{"formula": "Pt2Ga3", "sg": "P-3m1", "xc": "DFT-PBEsol", "mass per unit volume [g/cm³]": 12.23, "mean distance to the closest neighbouring atom [Å]": 2.524, "a [Å]": 4.241, "lattice constant c [Å]": 5.223, "mean bond length between the Pt site and its 11 nearest neighbours [Å]": 2.718, "experiment": "a = 4.22, c = 5.17 Å (D5_13)"}
{"formula": "Ca3BN3", "sg": "P4/mmm", "case": "-3.6% biaxial strain in the (001) plane", "xc": "DFT-PBE", "E_strain [meV atom⁻¹]": 22.39, "mean in-plane stress σ∥ (positive = tensile) [GPa]": -7.118}
{"formula": "Tl2Bi2Te3Se", "sg": "Cm", "xc": "DFT-PBEsol", "vt (polycrystal) [km/s]": 1.587, "θD from the mean sound velocity [K]": 164.7}
{"formula": "Ca3NSb", "sg": "Pm-3m", "case": "-2% (111) biaxial strain", "xc": "DFT-PBE", "remark": "doubtful: the gap is so narrow that the bands may be inverted", "conduction-band effective mass [m₀]": 0.13}
{"formula": "MgTiSe3", "sg": "R-3", "xc": "DFT-PBE", "elastic modulus C13 [GPa]": 40.18, "elastic modulus C33 [GPa]": 93.70, "elastic modulus C44 [GPa]": 24.40, "isotropic Poisson ratio (VRH)": 0.305, "longitudinal wave speed cL in a polycrystal [km/s]": 4.543, "vt (polycrystal) [km/s]": 2.407}
{"formula": "scandium dihydride (ScH2)", "sg": "Fm-3m", "case": "fixed LuH2 cell", "xc": "WC", "electronic density of states near the Fermi level (within about 0.2 eV) [states/eV per atom]": 0.276, "average vF [10⁵ m/s]": 5.002}
{"formula": "vacancy-ordered double perovskite cesium hexachlorotellurate", "xc": "DFT-PBEsol", "theoretical lowest direct bandgap [eV]": 2.788}
{"formula": "ordered Ga0.5Al0.5P", "sg": "P3m1", "case": "-2% (0001) biaxial strain", "xc": "rev-vdW-DF2", "E_strain [meV atom⁻¹]": 10.39, "mean in-plane stress σ∥ (positive = tensile) [GPa]": -4.079}
{"formula": "B1 calcium sulphide", "xc": "DFT (LDA)", "conduction-band effective mass [m₀]": 0.37}
{"formula": "intermetallic Ti2CuGa", "sg": "P4/mmm", "xc": "PET-OMAD-S (machine-learned potential)", "Voigt–Reuss–Hill shear modulus [GPa]": 43.12, "Young's modulus E in the Hill approximation [GPa]": 115.3, "elastic modulus C11 [GPa]": 141.2, "elastic modulus C12 [GPa]": 100.0, "elastic modulus C13 [GPa]": 106.0, "elastic modulus C33 [GPa]": 162.9}
{"formula": "AlB2-type yttrium diboride", "xc": "DFT-PBEsol", "remark": "without LO-TO splitting", "ω_max(Γ) [cm^-1]": 626}
{"formula": "FeSi-type PtAl", "xc": "PET-OMAD-S (machine-learned potential)", "Voigt–Reuss–Hill shear modulus [GPa]": 71.12, "Young's modulus E in the Hill approximation [GPa]": 188.9, "elastic modulus C11 [GPa]": 286.9, "elastic modulus C12 [GPa]": 131.5, "elastic modulus C44 [GPa]": 67.06, "isotropic Poisson ratio (VRH)": 0.328}
{"formula": "RbInTe2", "sg": "I4/mcm", "xc": "PET-OMAD-S (machine-learned potential)", "Voigt–Reuss–Hill shear modulus [GPa]": 9.16, "Young's modulus E in the Hill approximation [GPa]": 22.58, "elastic modulus C11 [GPa]": 21.26, "elastic modulus C12 [GPa]": 3.43, "elastic modulus C13 [GPa]": 12.56, "elastic modulus C33 [GPa]": 42.56}
{"formula": "tungsten silicide (WSi)", "sg": "P-6m2", "xc": "DFT-PBE", "electronic density of states near the Fermi level (within about 0.2 eV) [states/eV per atom]": 0.324, "average vF [10⁵ m/s]": 4.880}
{"formula": "HfWRuC", "sg": "P-6m2", "xc": "DFT (r2SCAN)", "ΔHf [eV/atom]": -0.31}
{"formula": "WC-type niobium mononitride", "case": "at 4.5 gigapascals", "xc": "DFT-PBEsol", "mean atomic volume [Å3/atom]": 10.5, "experiment": "NbN (P-6m2) at ambient pressure: volume = 10.44 Å³/atom (diffraction)"}
{"formula": "AuCu3-type ScIn3", "sg": "Pm-3m", "xc": "DFT (r2SCAN)", "electronic density of states near the Fermi level (within about 0.2 eV) [states/eV per atom]": 0.461}
{"formula": "rock-salt yttrium monoselenide", "xc": "rev-vdW-DF2", "ΔHf [eV/atom]": -1.85}
{"formula": "IrCu2", "sg": "I4/mmm", "xc": "r2SCAN+SOC", "remark": "doubtful: it includes the strain energy of another functional's geometry", "ΔHf [eV/atom]": 0.12}
{"formula": "AlNbC", "sg": "R3m", "xc": "DFT (r2SCAN)", "theoretical band gap [eV]": 0.00}
{"formula": "anatase titania", "sg": "I41/amd", "case": "at 4.5 gigapascals", "xc": "DFT-PBEsol", "a [Å]": 3.761, "lattice constant c [Å]": 9.395, "mass per unit volume [g/cm³]": 3.992, "mean distance to the closest neighbouring atom [Å]": 1.918, "shortest O–neighbor distance in the first coordination shell [Å]": 1.918, "first-shell O bond distance (max.) [Å]": 1.971, "experiment": "TiO2 (anatase, I41/amd) at ambient pressure: a = 3.784, c = 9.507 Å, density = 3877 kg/m³ (calculated from lattice parameters)"}
{"formula": "CrB-type nickel monoboride", "case": "-2.4% (100) biaxial strain", "xc": "DFT-PBEsol", "ρ(300 K) [μΩ-cm]": 9.2, "experiment": "unstrained NiB (Cmcm): resistivity = 50 μΩ cm (295 K)"}
{"formula": "zirconium tantalum carbide (ZrTa2C3)", "sg": "P-3m1", "xc": "PET-OMat-S (machine-learned potential)", "mean atomic volume [Å3/atom]": 11.8}
{"formula": "AlB2-type NbB2", "sg": "P6/mmm", "case": "-2% uniaxial strain along [11-20]", "xc": "DFT-PBEsol", "electronic density of states near the Fermi level (within about 0.2 eV) [states/eV per atom]": 0.342, "average vF [10⁵ m/s]": 8.259, "Drude plasma energy ħω_p averaged over directions [eV]": 8.704, "(ρλ)_avg over directions [10⁻¹⁶ Ω m²]": 5.837, "E_strain [meV atom⁻¹]": 6.250, "uniaxial tensile stress (negative in compression) [GPa]": -11.16}